RbC2N3 (Pbcm): theory against experiment

### Volume
| source | value | notes |
|---|---|---|
| GGA-PBEsol | 17.6 Å³/atom | calculated |
| PET-MAD-S 1.6 (machine-learned potential) | 17.98 Å³/atom | calculated |
| expt. | 18.06 Å³/atom | diffraction |